crystal & symmetry & functional & ΔE$_{f}$ [eV atom⁻¹] & experiment \\
\hline
YCoSi3 & Cmcm & DFT (r2SCAN) & -0.56 & - \\
monoclinic Sr$_{2}$ZrCl$_{8}$ & P2$_{1}$/c & r2SCAN+rVV10 & -2.56 & - \\
hexagonal SrNiTeO$_{6}$ & P6$_{3}$22 & r2SCAN+U & -1.66 & - \\
triclinic P$_{4}$S$_{10}$ & P$\bar{1}$ & r2SCAN+D4 & -0.21 & formation enthalpy = -309 kJ/mol (298 K) \\
trigonal ThHf$_{2}$O$_{6}$ & P321 & r2SCAN+rVV10 & -3.78 & - \\
half-Heusler MgNiSb & F-43m & DFT (r2SCAN) & -0.44 & - \\
cristobalite-type BAsO4 & I-4 & DFT (r2SCAN) & -1.80 & - \\
hexagonal SmZn$_{9}$ & P6/mmm & r2SCAN+rVV10 & -0.13 & - \\
monoclinic Rb$_{2}$HfO$_{3}$ & C2/m & DFT (r2SCAN) & -2.59 & - \\
tetragonal Fe$_{2}$O(PO$_{4}$) & I4$_{1}$md & r2SCAN+U & -2.08 & - \\
La2RuP2 & P4/nmm & DFT (r2SCAN) & -1.39 & - \\
LiCoO₂ & No. 33 & DFT (r2SCAN) & -1.57 & LiCoO2 (R-3m): formation enthalpy = -678.1 kJ/mol (powder, 298 K, high-temperature oxide melt drop solution calorimetry) \\
orthorhombic Fe$_{2}$CoAs$_{3}$ & Cmc2$_{1}$ & DFT (r2SCAN) & -0.10 & - \\
monoclinic CaHfTa$_{2}$O$_{8}$ & P2 & DFT (r2SCAN) & -3.38 & - \\
cubic Cs$_{3}$CoI$_{5}$ & P$\bar{4}$3m & DFT-PBE & -1.07 & - \\
CsScSn2S6 & P63/mcm & DFT-PBE & -0.98 & - \\